Calculated properties

PBEsol predicts that HfTiC (C2/m) has a bulk modulus of 137 GPa.
r2SCAN+rVV10 gives hafnium bismuth telluride (Hf₄Bi₃Te) (P6̄m2, No. 187) a bulk modulus of 91 GPa.
r2SCAN predicts that intermetallic Pd₈Al₂₁ (I4₁/a, No. 88) has a bulk modulus of 126 GPa.
r2SCAN+rVV10 gives RbSbF₅ (P1, No. 1) a bulk modulus of 19 GPa.
r2SCAN gives Ba3MgO (Pm-3m) a bulk modulus of 28 GPa.
r2SCAN predicts that iron germanide (Fe₅Ge) (P3̄m1, No. 164) has a bulk modulus of 165 GPa.
r2SCAN gives Fe2CoB2 (Cmmm) a bulk modulus of 202 GPa.
r2SCAN predicts that intermetallic DyGaAl (P6̄m2, No. 187) has a bulk modulus of 80 GPa.
r2SCAN+U predicts that thortveitite-type manganese pyroarsenate has a bulk modulus of 112 GPa.
r2SCAN predicts that bismuth gold oxide (Bi₃AuO₆) (P2/m, No. 10) has a bulk modulus of 89 GPa.
r2SCAN+U+rVV10 predicts that copper(II) chromate (Cmcm, No. 63) has a bulk modulus of 87 GPa.
r2SCAN gives intermetallic DyMg₂Ru (Pnma, No. 62) a bulk modulus of 74 GPa.
r2SCAN+rVV10 predicts that La2Rh2In (P4/mbm) has a bulk modulus of 89 GPa.
r2SCAN predicts that scandium tantalum nitride (ScTaN₂) (P6₃/mmc, No. 194) has a bulk modulus of 293 GPa.
r2SCAN gives silver indium gallium oxide (Ag₂InGaO₄) (P3̄m1, No. 164) a bulk modulus of 139 GPa.
r2SCAN predicts that rubidium hexafluorohafnate (P3̄m1, No. 164) has a bulk modulus of 28 GPa.
r2SCAN+rVV10 gives RuGa₁₅Si₈Te₈ (C2, No. 5) a bulk modulus of 60 GPa.
r2SCAN+U+rVV10 predicts that orthoferrite TbFeO₃ has a bulk modulus of 201 GPa. In experiments on it, the bulk modulus is 181 GPa (orthorhombic perovskite, powder, synchrotron XRD in diamond anvil cell).
r2SCAN predicts that rock-salt cadmium oxide has a bulk modulus of 149 GPa. Experiment gives it a bulk modulus of 148 GPa (monteponite, 298 K, isothermal, K' fixed at 4).
r2SCAN+rVV10 predicts that mercury zinc sulfide (HgZn₂S₃) (Fdd2, No. 43) has a bulk modulus of 74 GPa.
r2SCAN+rVV10 gives Ca2AgSbO6 (P21/m) a bulk modulus of 126 GPa.
PBEsol predicts that VMoC (P3m1) has a bulk modulus of 261 GPa.
r2SCAN+rVV10 gives cesium thulium cadmium selenide (CsTmCdSe₃) (Cmcm, No. 63) a bulk modulus of 29 GPa.
r2SCAN gives PdCrW2O8 (Cmmm) a bulk modulus of 210 GPa.
r2SCAN gives intermetallic AcPt₂In (P6₃/mmc, No. 194) a bulk modulus of 95 GPa.
r2SCAN+U gives Ruddlesden–Popper Sr₃Ti₂O₇ a bulk modulus of 154 GPa.
r2SCAN gives La2HfSe5 (Pnma) a bulk modulus of 69 GPa.
r2SCAN predicts that terbium rhodium boride (TbRh₃B₂) (P6/mmm, No. 191) has a bulk modulus of 227 GPa.
r2SCAN+rVV10 predicts that rubidium praseodymium chloride (Rb₂PrCl₅) (Pnma, No. 62) has a bulk modulus of 22 GPa.
r2SCAN predicts that intermetallic Ni₅Cu₆ (C2/m, No. 12) has a bulk modulus of 186 GPa.
r2SCAN gives TiNi4Ga3 (Im-3m) a bulk modulus of 177 GPa.
r2SCAN+rVV10 gives intermetallic Hg₈Bi (C2/m, No. 12) a bulk modulus of 34 GPa.